Computed values

Within r²SCAN+U+rVV10, Li5Cu2Fe5O12 (space group Imm2) is found to have a mean atomic volume of 9.0 Å³ per atom.
Within DFT-r2SCAN, a (0001) slab of BaSb2B2O7 (space group R32) (remark: may be polar) is found to have a surface energy per unit area of 1.56 J/m².
Within r²SCAN, with independent particles, Sc3ZrO (space group Cm) is found to have a 193 nm k value of the film of 1.30 and a 193 nm refractive index (RI) of the film of 1.38.
Within DFT-HSE06, Cd3BeSe4 (space group P-43m) is found to have a calculated minimum direct band gap of 2.07 eV.
A (001) slab of Ti3Si (space group P42/n) was studied in DFT-PBEsol, where its surface energy per unit area equals 2.20 J/m².
Within G0W0 with spin-orbit coupling, AgZn2GaSe4 (space group Cm) is found to have a calculated E_gap of 1.06 eV.
Within DFT-r2SCAN, wurtzite beryllium oxide (space group P63mc) is found to have a mean atomic volume of 6.8 Å³ per atom. When it is measured, the volume is 6.90 Å³/atom (diffraction).
Within DFT-HSE06, Cu2GaAlS4 (space group I-4) is found to have a mean atomic volume of 18.8 Å³ per atom.